Co7Ag (P-6m2) / EAM (force field) / elastic constant C44 57.35 GPa / Poisson's ratio (Hill average) 0.355 / longitudinal speed of sound in a polycrystal 5.205 km/s / transverse speed of sound in a polycrystal 2.469 km/s / elastic Debye temperature 361.4 K
Ba₂Au₄CuGe₃ (P4̄m2, tetragonal) / PET-MAD-S 1.6 (machine-learned potential) / elastic constant C44 34.42 GPa / Poisson's ratio (Hill average) 0.326 / longitudinal speed of sound in a polycrystal 3.284 km/s / transverse speed of sound in a polycrystal 1.669 km/s / elastic Debye temperature 198.2 K
ZnIn2GeN4 (I-42m) / vdW-DF2 / elastic constant C44 89.38 GPa / Poisson's ratio (Hill average) 0.267 / longitudinal speed of sound in a polycrystal 5.777 km/s / transverse speed of sound in a polycrystal 3.256 km/s / elastic Debye temperature 439.8 K
Cu3AuS2 (R32) / r2SCAN meta-GGA / elastic constant C44 -1.13 GPa
CuGa₄MnSe₈ (R3m, rhombohedral) / PET-OMat-S (machine-learned potential) / elastic constant C44 18.64 GPa / Poisson's ratio (Hill average) 0.349 / longitudinal speed of sound in a polycrystal 4.028 km/s / transverse speed of sound in a polycrystal 1.938 km/s / elastic Debye temperature 231.1 K
TiTaRu₂Al₄ (P4mm, tetragonal) / PET-OMat-S (machine-learned potential) / elastic constant C44 50.87 GPa / Poisson's ratio (Hill average) 0.295 / longitudinal speed of sound in a polycrystal 5.255 km/s / transverse speed of sound in a polycrystal 2.831 km/s / elastic Debye temperature 374.1 K
VPd₃ (P6₃/mmc, hexagonal) / SevenNet-0 (machine-learned potential) / elastic constant C44 25.64 GPa / Poisson's ratio (Hill average) 0.391 / longitudinal speed of sound in a polycrystal 4.633 km/s / transverse speed of sound in a polycrystal 1.957 km/s / elastic Debye temperature 268.1 K [experiment: VPd3 (I4/mmm): longitudinal speed of sound 5.137 km/s (polycrystal, ultrasonic), transverse speed of sound 2.66 km/s (by ultrasonic measurement, on a polycrystal)]
Heusler TiRu₂Al (Fm3̄m, cubic) / DFT (PBEsol) / elastic constant C44 102.3 GPa / Poisson's ratio (Hill average) 0.308 / longitudinal speed of sound in a polycrystal 6.569 km/s / transverse speed of sound in a polycrystal 3.460 km/s / elastic Debye temperature 481.8 K
Hf₂AuAs₄ (P4̄m2, tetragonal) / PET-MAD-S 1.6 (machine-learned potential) / elastic constant C44 11.89 GPa / Poisson's ratio (Hill average) 0.392 / longitudinal speed of sound in a polycrystal 3.756 km/s / transverse speed of sound in a polycrystal 1.583 km/s / elastic Debye temperature 198.4 K
Pb5HgSe3Te3 (P3m1) / GFN1-xTB (tight binding) / elastic constant C44 86.60 GPa / Poisson's ratio (Hill average) 0.300 / longitudinal speed of sound in a polycrystal 3.940 km/s / transverse speed of sound in a polycrystal 2.106 km/s / elastic Debye temperature 232.1 K
MgFe₂B₂ (I4/mmm, tetragonal) / r2SCAN meta-GGA (remark: not the ground state; doubtful) / elastic constant C44 100.3 GPa / Poisson's ratio (Hill average) 0.299
Na₃TaO₄ (I4̄2m, tetragonal) / MACE-MPA-0 (machine-learned potential) / elastic constant C44 24.85 GPa / Poisson's ratio (Hill average) 0.328 / longitudinal speed of sound in a polycrystal 4.082 km/s / transverse speed of sound in a polycrystal 2.064 km/s / elastic Debye temperature 270.0 K
SnHgS2 (P-3m1) / PET-OMat-S (machine-learned potential) (remark: doubtful: it relaxed to a cell whose proportions differ from the given one's by over 8%) / elastic constant C44 1.20 GPa / Poisson's ratio (Hill average) 0.255
Hf₂CBi (P6₃/mmc, hexagonal) / SevenNet-0 (machine-learned potential) / elastic constant C44 35.98 GPa / Poisson's ratio (Hill average) 0.324 / longitudinal speed of sound in a polycrystal 3.722 km/s / transverse speed of sound in a polycrystal 1.898 km/s / elastic Debye temperature 240.5 K
Sn₆GeSi₅ (P3m1, trigonal) / GFN1-xTB (tight binding) / elastic constant C44 16.10 GPa / Poisson's ratio (Hill average) 0.338 / Vickers hardness (empirical estimate) 3.217 GPa / longitudinal speed of sound in a polycrystal 4.337 km/s / transverse speed of sound in a polycrystal 2.143 km/s / elastic Debye temperature 237.0 K
Ti₃Te₂Se (R32, rhombohedral), in the unit cell of Zr₃Te₂Se / DFT (PBEsol) / elastic constant C44 57.33 GPa / Poisson's ratio (Hill average) 0.155 / longitudinal speed of sound in a polycrystal 4.373 km/s / transverse speed of sound in a polycrystal 2.795 km/s / elastic Debye temperature 325.8 K
CePtSi (P6₃/mmc, hexagonal) / DFT (PBEsol) / elastic constant C44 44.74 GPa / Poisson's ratio (Hill average) 0.343 / longitudinal speed of sound in a polycrystal 4.256 km/s / transverse speed of sound in a polycrystal 2.082 km/s / elastic Debye temperature 257.1 K
Hf2RhCu3 (P4mm) / PET-MAD-S 1.6 (machine-learned potential) / elastic constant C44 53.80 GPa / Poisson's ratio (Hill average) 0.385
HfSn₄S₄Se₆ (P3m1, trigonal) / PET-OMat-S+D3(BJ) (machine-learned potential) / elastic constant C44 8.42 GPa / Poisson's ratio (Hill average) 0.248
Ru₅Ni₂Si₄ (P3m1, trigonal) / PET-OMat-S (machine-learned potential) / elastic constant C44 37.17 GPa / Poisson's ratio (Hill average) 0.391 / longitudinal speed of sound in a polycrystal 5.893 km/s / transverse speed of sound in a polycrystal 2.491 km/s / elastic Debye temperature 354.1 K
Cd₃HgZn₄Se₈ (R3m, rhombohedral) / Stillinger-Weber (force field) / elastic constant C44 22.40 GPa / Poisson's ratio (Hill average) 0.298 / longitudinal speed of sound in a polycrystal 4.057 km/s / transverse speed of sound in a polycrystal 2.176 km/s / elastic Debye temperature 247.0 K
Nb₂Ga (I4/mmm, tetragonal), in the unit cell of Nb₂Sn / r2SCAN meta-GGA (remark: doubtful: differences from other cells or methods may come from unequal k-meshes, smearings or other settings) / elastic constant C44 41.67 GPa
Mg2YSbO6 (R3) / SevenNet-l3i5 (machine-learned potential) / elastic constant C44 74.76 GPa / Poisson's ratio (Hill average) 0.277 / longitudinal speed of sound in a polycrystal 6.910 km/s / transverse speed of sound in a polycrystal 3.838 km/s / elastic Debye temperature 554.4 K
CoPt₂Cu (P4/mmm, tetragonal) / EAM (force field) / elastic constant C44 89.61 GPa / Poisson's ratio (Hill average) 0.372 / longitudinal speed of sound in a polycrystal 4.210 km/s / transverse speed of sound in a polycrystal 1.898 km/s / elastic Debye temperature 272.1 K